Simulation summary

According to r2SCAN+rVV10, ordered GeS1.5Se0.5 (space group Pm, no. 6) ((100) biaxial strain, ε = +2%) has a lattice constant a of 5.888 Å, a b lattice parameter of 3.532 Å, a c lattice constant of 6.102 Å, a ρ of 4.193 g cm⁻³, an average nearest-neighbor distance of 2.446 Å and a smallest first-neighbour distance of germanium of 2.414 Å.
At the r2SCAN+D3(BJ) level, Hf3Se2 (space group I4/mmm, no. 139) (uniaxial strain ε = +1.5% along [110]) shows a lattice constant a of 3.562 Å, a c lattice constant of 16.69 Å, a ρ of 10.88 g cm⁻³, an average nearest-neighbor distance of 2.730 Å, a smallest first-neighbour distance of selenium of 2.704 Å and a longest Se–X distance (X = first-shell neighbor) of 2.833 Å.
According to HSE06+D3, orthorhombic mercuric oxide has a lattice constant a of 6.648 Å, a b lattice parameter of 5.715 Å, a c lattice constant of 3.626 Å, a ρ of 10.44 g cm⁻³, an average nearest-neighbor distance of 2.028 Å and a smallest first-neighbour distance of mercury of 2.028 Å. When it is measured, a = 6.612, b = 5.52, c = 3.521 Å (on the paper's own axes) and the density is 11.1 g/cm³ (red, orthorhombic, 298 K).
According to r2SCAN, Sc3Zn2Ga (space group P-3m1, no. 164) has a lattice constant a of 4.711 Å, a c lattice constant of 5.777 Å, a ρ of 5.015 g cm⁻³ and an average nearest-neighbor distance of 2.837 Å.
According to r2SCAN, CuGeSb (space group P213, no. 198) has a lattice constant a of 6.168 Å, a ρ of 7.301 g cm⁻³ and an average nearest-neighbor distance of 2.534 Å.
According to PBEsol, rocksalt calcium selenide has a lattice constant a of 5.869 Å, a ρ of 3.912 g cm⁻³, an average nearest-neighbor distance of 2.934 Å and an average distance between Ca and its 6 nearest neighbours of 2.934 Å. Experiment gives it a = 5.916 Å (NaCl type, 298 K) and a density of 3.8 g/cm³.
According to r2SCAN, ZrSi2CGe2 (space group Imm2, no. 44) ((100) biaxial strain, ε = -3%) has a lattice constant a of 3.317 Å, a b lattice parameter of 3.766 Å, a c lattice constant of 17.59 Å, a ρ of 4.605 g cm⁻³, an average nearest-neighbor distance of 2.159 Å and a smallest first-neighbour distance of germanium of 2.332 Å.
According to r2SCAN, Rh2Cu3 (space group R-3m, no. 166) ((0001) biaxial strain, ε = +1.5%) has a lattice constant a of 2.670 Å, a c lattice constant of 31.10 Å, a ρ of 10.29 g cm⁻³, an average nearest-neighbor distance of 2.552 Å, a smallest first-neighbour distance of rhodium of 2.622 Å and a longest Rh–X distance (X = first-shell neighbor) of 2.670 Å.
At the r2SCAN level, hexagonal titanium diboride shows a lattice constant a of 3.025 Å, a c lattice constant of 3.223 Å, a ρ of 4.519 g cm⁻³, an average nearest-neighbor distance of 1.956 Å and an average distance between Ti and its 12 nearest neighbours of 2.376 Å. When it is measured, a = 3.026, c = 3.213 Å (AlB2 type (C32), X-ray diffraction) and the density is 4.5 g/cm³ (pore-free).
According to r2SCAN, ordered Sn0.5Ge0.5 (space group R-3m, no. 166) ((0001) biaxial strain, ε = -2%) has a lattice constant a of 4.247 Å, a c lattice constant of 21.74 Å, a ρ of 5.613 g cm⁻³, an average nearest-neighbor distance of 2.604 Å, a smallest first-neighbour distance of tin of 2.647 Å and a longest Sn–X distance (X = first-shell neighbor) of 2.736 Å.
According to HSE06, MgHgZnTe3 (space group Imm2, no. 44) has a lattice constant a of 4.507 Å, a b lattice parameter of 4.520 Å, a c lattice constant of 19.22 Å, a ρ of 5.708 g cm⁻³, an average nearest-neighbor distance of 2.743 Å and an average distance between Hg and its 4 nearest neighbours of 2.827 Å.
At the PBEsol level, rocksalt lithium bromide (space group Fm-3m, no. 225) shows a lattice constant a of 5.410 Å, a ρ of 3.643 g cm⁻³, an average nearest-neighbor distance of 2.705 Å and an average distance between Li and its 6 nearest neighbours of 2.705 Å. When LiBr (Fm-3m) is measured, a = 5.5 Å (rock-salt, powder X-ray diffraction) and the density is 3.46 g/cm³ (cubic, 298 K).
According to r2SCAN, Zr2Pd2LiAg (space group Amm2) has a lattice constant a of 4.911 Å, a b lattice parameter of 4.929 Å, a c lattice constant of 8.744 Å, a ρ of 8.004 g cm⁻³ and an average nearest-neighbor distance of 2.768 Å.
According to r2SCAN, ordered Mg0.2Hg0.8S (space group I-4m2, no. 119) has a lattice constant a of 4.165 Å, a c lattice constant of 29.19 Å, a ρ of 6.474 g cm⁻³ and an average nearest-neighbor distance of 2.532 Å.
At the r2SCAN level, Ti3CuZn2 (space group P4/mmm, no. 123) shows a lattice constant a of 2.793 Å, a c lattice constant of 11.52 Å, a ρ of 6.245 g cm⁻³ and an average nearest-neighbor distance of 2.740 Å.
According to r2SCAN, CdHgSe2 (space group I-42d) has a lattice constant a of 6.154 Å, a c lattice constant of 12.33 Å, a ρ of 6.698 g cm⁻³, an average nearest-neighbor distance of 2.661 Å and an average distance between Se and its 4 nearest neighbours of 2.667 Å.
According to r2SCAN, stannite copper cadmium tin selenide (space group I-42m, no. 121) has a lattice constant a of 5.852 Å, a c lattice constant of 11.47 Å, a ρ of 5.699 g cm⁻³, an average nearest-neighbor distance of 2.471 Å, a smallest first-neighbour distance of cadmium of 2.661 Å and a longest Cd–X distance (X = first-shell neighbor) of 2.661 Å. In experiments on Cu2CdSnSe4 (I-42m), a = 5.826 Å (tetragonal) and the density is 5.78 g/cm³ (tetragonal, calculated from X-ray cell).
According to r2SCAN+rVV10, PbSnSeTe (space group Amm2, no. 38) has a lattice constant a of 4.477 Å, a b lattice parameter of 4.401 Å, a c lattice constant of 12.21 Å, a ρ of 7.354 g cm⁻³, an average nearest-neighbor distance of 2.865 Å and a smallest first-neighbour distance of selenium of 2.674 Å.
At the r2SCAN level, Si (space group P21/m) (at 6 GPa) shows a lattice constant a of 6.029 Å, a b lattice parameter of 3.770 Å, a c lattice constant of 8.896 Å, a ρ of 2.393 g cm⁻³, an average nearest-neighbor distance of 2.294 Å and a smallest first-neighbour distance of silicon of 2.248 Å. As measured, Si (cubic, Fd-3m) at ambient pressure has a density of 2.33 g/cm³ (298 K).
At the r2SCAN level, CdHg3S3Se (space group R3m, no. 160) shows a lattice constant a of 4.228 Å, a c lattice constant of 41.43 Å, a ρ of 6.908 g cm⁻³ and an average nearest-neighbor distance of 2.571 Å.
According to r2SCAN, YSc2InN (space group P4/mmm) (-0.75% uniaxial strain along [110]) has a lattice constant a of 4.488 Å, a c lattice constant of 4.756 Å, a ρ of 5.333 g cm⁻³, an average nearest-neighbor distance of 2.454 Å, a smallest first-neighbour distance of nitrogen of 2.244 Å and a longest N–X distance (X = first-shell neighbor) of 2.378 Å.
At the r2SCAN level, HfSiC2 (space group P63mc) (at 7.5 GPa) shows a lattice constant a of 3.315 Å, a c lattice constant of 10.59 Å, a ρ of 7.598 g cm⁻³, an average nearest-neighbor distance of 1.923 Å, a smallest first-neighbour distance of hafnium of 2.055 Å and a longest Hf–X distance (X = first-shell neighbor) of 2.205 Å.
According to r2SCAN, K3AuC4N4 (space group R3c, no. 161) has a lattice constant a of 9.902 Å, a c lattice constant of 17.05 Å, a ρ of 2.879 g cm⁻³ and an average nearest-neighbor distance of 1.650 Å.
According to r2SCAN, AgGaSiSe4 (space group I-4, no. 82) has a lattice constant a of 5.810 Å, a c lattice constant of 10.29 Å, a ρ of 4.984 g cm⁻³ and an average nearest-neighbor distance of 2.363 Å. In experiments on AgGaSiSe4 (orthorhombic), the density is 5.003 g/cm³ (180 K, calculated from X-ray cell).